[PBEsol] Cu5Au (Pmmn): cell volume per atom = 12.4 Å^3/atom
[r²SCAN+D3(BJ)] C4H8I4Sn (P-42_1c), at a pressure of 3 GPa: cell volume per atom = 15.9 Å^3/atom [experiment: C4H8I4Sn (P-421c) at ambient pressure: volume 19.25 Å³/atom (298 K, diffraction)]
[vdW-DF2] LiSbS (P2_1/m): cell volume per atom = 25.8 Å^3/atom
[r2SCAN] weberite-type TaLa3O7: cell volume per atom = 15.0 Å^3/atom
[r²SCAN-L] CuNi2 (P-3m1), +1.5% (0001) biaxial strain: cell volume per atom = 11.2 Å^3/atom
[HSE12s] Pd4Ti3 (I4/mmm): cell volume per atom = 15.4 Å^3/atom
[HSE06+D3] BClBrI (P2_1/m), +0.5% (010) biaxial strain: cell volume per atom = 37.0 Å^3/atom
[rev-vdW-DF2] CuH4WNTe4 (I-4): cell volume per atom = 20.6 Å^3/atom
[r2SCAN] KRb5Ag2Br4 (C2/m): cell volume per atom = 42.4 Å^3/atom
[WC] PbAlFe (I4mm): cell volume per atom = 17.6 Å^3/atom
[PET-OMat-S (machine-learned potential)] Bi4Cu3Mg3 (P-43m): cell volume per atom = 27.6 Å^3/atom
[PET-OMat-S (machine-learned potential)] CoRb2F4 (I4/mmm), -2% axial strain in the [110] direction: cell volume per atom = 17.4 Å^3/atom
[vdW-DF2] AlV2C MAX phase, -2.4% (11-20) biaxial strain: cell volume per atom = 12.1 Å^3/atom
[LDA] MoNb (Imm2): cell volume per atom = 16.1 Å^3/atom
[PBEsol] AlCo3WZr2Ge2 (Pm): cell volume per atom = 14.4 Å^3/atom
[HSE06] CoPSe (P21/c), -1.2% biaxial strain in the (100) plane: cell volume per atom = 14.4 Å^3/atom
[PBEsol] ordered AlP0.5As0.5 (Pmn2_1), +2.4% axial strain in the [010] direction: cell volume per atom = 21.9 Å^3/atom
[Stillinger-Weber (force field)] Zn3HgCdSe5 (Imm2), +2% (001) biaxial strain: cell volume per atom = 25.2 Å^3/atom
[PBEsol+D3(BJ)] SiC2N4 (Pn-3m), +3% (001) biaxial strain: cell volume per atom = 20.8 Å^3/atom
[HSE06] ZnCoCa2O2S2 (P3m1): cell volume per atom = 17.4 Å^3/atom
[PBEsol] InCuO (R-3m): cell volume per atom = 16.5 Å^3/atom
[HSE06] Ni2W2Si3Ge (P4mm): cell volume per atom = 13.0 Å^3/atom
[PBEsol] MoWRuO8 (Cm), -1.5% (100) biaxial strain: cell volume per atom = 12.9 Å^3/atom
[r2SCAN] MnNaAs (P4/nmm), at a pressure of 4.5 GPa (remark: doubtful: it relaxed to a cell whose proportions differ from the given one's by over 8%): cell volume per atom = 19.1 Å^3/atom
[r2SCAN] CdUO4 (Cmmm): cell volume per atom = 14.3 Å^3/atom [experiment: volume 14.09 Å³/atom (diffraction)]
[PBEsol] NiCa2O3F (P4/nmm): cell volume per atom = 11.7 Å^3/atom
[r2SCAN] Fe7Co (Fm-3m) (remark: doubtful): cell volume per atom = 12.0 Å^3/atom
[PBEsol] Zn3P2O8 (P-1): cell volume per atom = 11.2 Å^3/atom [experiment: Zn3P2O8 (C2/c): volume 12.80 Å³/atom (diffraction)]
[MACE-MPA-0+D3(BJ) (machine-learned potential)] ordered Ga0.875Al0.125S (P3m1), +2% (0001) biaxial strain: cell volume per atom = 23.0 Å^3/atom
[r2SCAN] tetragonal TiBaO3: cell volume per atom = 12.9 Å^3/atom [experiment: volume 12.81 Å³/atom (298 K, diffraction)]
[r2SCAN] NbAlBa2O6 (Fm-3m), -1% (111) biaxial strain: cell volume per atom = 12.5 Å^3/atom
[rev-vdW-DF2] ZrHfS3Se (Pm): cell volume per atom = 23.0 Å^3/atom